Crystal & Symmetry & Case & Method & Cell volume per atom [Å³ per atom] & measured \\
\hline
C5H14ClN3 & P21/c & at 8 GPa & PET-OMAD-S+D3(BJ) (machine-learned potential) & 6.3 & C5H14ClN3 (P21/c) at ambient pressure: volume = 8.91 Å³/atom (120 K, diffraction) \\